Calculated properties

- Li4WO4 in I4/m, No. 87: MACE-MPA-0 (machine-learned potential) (remark: doubtful: it relaxed to a cell whose proportions differ from the given one's by over 8%) G_VRH 43.72 GPa, polycrystalline Young's modulus (Hill) 110.4 GPa, elastic tensor component C11 134.9 GPa, elastic tensor component C12 60.01 GPa, elastic tensor component C13 51.81 GPa, elastic tensor component C33 106.7 GPa
- NaLi2CuO2 in I4mm, +1.5% biaxial strain in the (001) plane: GGA-PBEsol theoretical min. direct gap 2.751 eV
- L12 Fe3Pt in Pm-3m: DFT-LDA (remark: doubtful) atomic volume 10.9 Å³ per atom [lab value: volume 12.97 Å³/atom (diffraction)]
- Sn2Bi2Te5 in Cm, No. 8, on the lattice of Ge2Bi2Te5: AM05 theoretical bandgap 0.00 eV
- 2H-GaAs, +1.5% biaxial strain in the (0001) plane: GGA-PBE lowest q = 0 optical phonon frequency ν_opt (minus sign if imaginary) 53.02 cm⁻¹
- CoMnCTe in Pmn21, No. 31: r²SCAN net magnetic moment μ 0.63 Bohr magnetons per atom
- MnTe in P63/mmc, No. 194, at 0.5 GPa: GGA-PBE mean Fermi velocity ⟨vF⟩ 3.321 10⁵ m/s, highest spin moment of any atom 3.778 μ_B [lab value: MnTe (NiAs type, P63/mmc) at ambient pressure: ordered moment 5 μB (for Mn)]
- W2MoReS8 in Imm2, No. 44, -3.6% uniaxial strain along [100]: GFN1-xTB (tight binding) (remark: doubtful: it relaxed to a cell whose proportions differ from the given one's by over 8%) density of states N(E) averaged over approximately EF ± 0.4 eV 0.233 states/eV per atom, energy relative to the unstrained structure 9.505 meV atom⁻¹, longitudinal stress in uniaxial tension (+) or compression (−) -4.545 GPa
- ordered W0.5Mo0.5 in Cmmm, No. 65: PBE+rVV10L density of states N(E) averaged over approximately EF ± 0.2 eV 0.542 states/eV per atom, mean Fermi velocity ⟨vF⟩ 7.576 10⁵ m/s
- ZrS2, 2D sheet, +0.75% biaxial strain in its plane: r²SCAN energy relative to the unstrained structure 1.231 meV atom⁻¹, mean in-plane 2D stress (positive = tensile) 0.713 N/m
- Pb2HfTiO6 in Fm-3m, No. 225, +1.5% biaxial strain in the (001) plane: PBE+U energy relative to the unstrained structure 5.997 meV atom⁻¹, mean in-plane stress σ∥ (positive = tensile) 4.524 GPa
- Li2MnV3O8 in R3m, No. 160, at 2 GPa, started as R3m: GGA-PBE length of lattice vector a 5.767 Å, c-axis lattice parameter 14.71 Å, mass density 4.111 g cm⁻³, average distance from each atom to its closest neighbor 1.937 Å, min. NN distance for V 1.889 Å
- cubic perovskite BaRuO3 in Pm-3m, +2% uniaxial strain along [111], other dimensions held: GGA-PBEsol (remark: doubtful) net magnetic moment μ 0.26 Bohr magnetons per atom [lab value: unstrained BaRuO3 (3C cubic perovskite, Pm-3m): saturation moment per atom 0.16 μB]
- LiNbO3-type MgSiO3: RPBE heat of formation -2.33 eV per atom [lab value: MgSiO3 (enstatite (orthorhombic), Pbca): formation enthalpy -1545.6 kJ/mol (298.15 K)]
- InAlAsSb in Pmm2, No. 25: vdW-DF-cx lowest q = 0 optical phonon frequency ν_opt (minus sign if imaginary) 52.97 cm⁻¹
- GaTe, 2D sheet: GGA-PBEsol ionization potential 5.32 eV
- CoPtCu in P3m1, No. 156, on the lattice of CoAgCu: optB88-vdW theoretical bandgap 0.00 eV
- ordered Ga0.75Al0.25N in Cm, No. 8, -3% biaxial strain in the (010) plane: GGA-PBE distance from aluminum to the furthest atom in its first coordination sphere 1.906 Å, strain component in the direction normal to (010) 2.118 %
- GaP in P4/mmm: GGA-PBE heat of formation 0.33 eV per atom [lab value: GaP (sphalerite, F-43m): formation enthalpy -24.4 kcal/mol (298 K, dissociation pressure)]
- BaSb2O6 in P-31m, No. 162: GGA-PBE (remark: doubtful) hole conductivity effective mass (directional harmonic mean) 2.634 mₑ
- antiperovskite Li3OCl: r²SCAN theoretical min. direct gap 5.609 eV
- CaCd2ZnO4 in Amm2, No. 38: MACE-MPA-0 (machine-learned potential) atomic volume 16.0 Å³ per atom
- cubic perovskite BaTiO3, +2% uniaxial strain along [001], other dimensions held: GGA-PBEsol theoretical min. direct gap 1.841 eV [lab value: unstrained BaTiO3 (Pm-3m): band gap 3.41 eV (thermal gap from high-temperature equilibrium conductivity (above 600 C), conductivity minimum vs PO2)]
- rock-salt SrSe in Fm-3m: GGA-PBEsol atomic volume 29.7 Å³ per atom [lab value: volume 30.23 Å³/atom (diffraction)]
- LiTa2O5 in Cmcm, No. 63: DFT-LDA mass density 6.958 g cm⁻³, average distance from each atom to its closest neighbor 1.863 Å, length of lattice vector a 3.977 Å, b-axis lattice constant 9.523 Å, c-axis lattice parameter 11.31 Å, Ta-site bond distance averaged over the first neighbor shell 1.752 Å
- cubic SrVO3 in Pm-3m, No. 221: DFT-LDA (remark: doubtful) net magnetic moment μ 0.03 Bohr magnetons per atom
- Hf2ZrTiO8 in Pmm2, No. 25, at 4.5 GPa: GGA-PBEsol hole conductivity effective mass (directional harmonic mean) 1.617 mₑ
- LaLuTa2O8 in P2, No. 3: GGA-PBEsol (remark: doubtful) hole conductivity effective mass (directional harmonic mean) 2.412 mₑ
- α-MgH2 in P42/mnm, at 16 GPa: vdW-DF-C09 theoretical min. direct gap 5.036 eV
- Fe2Co2Ni in I4mm, No. 107, +3.6% shear strain between [110] and [001]: EAM (force field) energy relative to the unstrained structure 5.581 meV atom⁻¹, shear component of the stress tensor 4.381 GPa
- NaNbN2 in R-3m, No. 166, +1% biaxial strain in the (0001) plane: SCAN hole conductivity effective mass (directional harmonic mean) 0.309 mₑ, energy relative to the unstrained structure 2.826 meV atom⁻¹, mean in-plane stress σ∥ (positive = tensile) 4.303 GPa
- CdHg2Zn3Se6 in Cm, No. 8: HSE06@PBE theoretical min. direct gap 1.077 eV